First-principles data

Task: estimate the r²SCAN result for ScPd5S (space group P4/mmm).
Answer: volume 16 Å³ per atom

Task: estimate the r²SCAN result for AcMg<sub>2</sub>TaN<sub>4</sub> (space group Pmn2<sub>1</sub>, No. 31).
Answer: volume 15 Å³ per atom

Q: What does r²SCAN give for Y<sub>7</sub>RuS<sub>5</sub> (space group Cmc2<sub>1</sub>, No. 36)?
A: The volume is 23 Å³ per atom.

Task: estimate the r²SCAN result for Sm<sub>5</sub>Ge<sub>3</sub>C (space group P6<sub>3</sub>/mcm, No. 193).
Answer: volume 24 Å³ per atom

Task: estimate the r2SCAN+U+rVV10 result for KCoMn<sub>2</sub>Br<sub>8</sub> (space group P2/m, No. 10).
Answer: volume 28 Å³ per atom

Q: What does r2SCAN+U give for KNaMoF<sub>6</sub> (space group P-31c, No. 163)?
A: The volume is 17 Å³ per atom.

Q: What does r²SCAN give for Pd<sub>2</sub>AuF<sub>8</sub> (space group C2/m, No. 12)?
A: The volume is 14 Å³ per atom.

Q: What does r²SCAN give for TiNb<sub>2</sub>Ru<sub>5</sub>B<sub>2</sub> (space group P4/mbm, No. 127)?
A: The volume is 13 Å³ per atom.

Q: What does r²SCAN give for LiBi(BO<sub>3</sub>)<sub>2</sub> (space group R-3, No. 148)?
A: The volume is 10 Å³ per atom.

Q: What does r²SCAN give for Eu<sub>5</sub>Pt<sub>2</sub> (space group C2/c, No. 15)?
A: The volume is 31 Å³ per atom.

Q: What does r2SCAN+rVV10 give for CsKAsP2 (space group Fmmm)?
A: The volume is 31 Å³ per atom.

Task: estimate the r2SCAN+U+rVV10 result for CuSiF<sub>6</sub>·4H<sub>2</sub>O (space group P2<sub>1</sub>/c, No. 14).
Answer: volume 9 Å³ per atom
In experiments on CuSiF6·4H2O (P21/c), the volume is 8.87 Å³/atom (296 K, diffraction).